DFT results

compound & space group & measured & functional & E$_{f}$ [eV per atom] \\
\hline
LaMnO3 & Pm-3m & LaMnO3 (Pnma): formation enthalpy = -1425 kJ/mol (298.15 K, experimental standard enthalpy) & r2SCAN meta-GGA & -3.0 \\
cubic potassium hexachloromanganate(IV) & Fm$\bar{3}$m & - & r2SCAN+U & -1.6 \\
orthorhombic FeCoAs & Pnma & - & DFT (PBE) & -0.1 \\
tetragonal MnPt$_{3}$Zn$_{2}$ & P4/mmm & - & DFT (PBE) & -0.5 \\
orthorhombic Na$_{3}$FeSnS$_{5}$ & C222 & - & r2SCAN meta-GGA & -0.9 \\
LaPt2AlSi & I4mm & - & DFT (PBE) & -1.0 \\
rhombohedral LiAl$_{2}$SbO$_{6}$ & R3 & - & r2SCAN meta-GGA & -2.5 \\
ZrIr4Be & P4/mmm & - & r2SCAN meta-GGA & -0.7 \\
MoOCl4 & I4 & MoOCl4 (phase not stated): formation enthalpy = -153 kcal/mol (298 K) & r2SCAN+rVV10 & -1.3 \\
rhombohedral SnGeO$_{3}$ & R$\bar{3}$ & - & r2SCAN meta-GGA & -1.7 \\
cubic Ba$_{14}$Mn$_{15}$GeO$_{35}$ & F23 & - & r2SCAN+U & -2.4 \\
tetragonal RbBr$_{2}$Cl & P4/mmm & - & r2SCAN meta-GGA & -1.1 \\
orthorhombic PtPb$_{2}$ & Pnnm & - & r2SCAN meta-GGA & -0.2 \\
rhombohedral Cs$_{3}$GdI$_{6}$ & R$\bar{3}$ & - & DFT (PBE) & -1.5 \\
trigonal Ba$_{8}$LaFe & P$\bar{3}$m1 & - & DFT (PBEsol) & 0.1 \\
rhombohedral CaOs$_{2}$O$_{6}$ & R32 & - & r2SCAN meta-GGA & -1.6 \\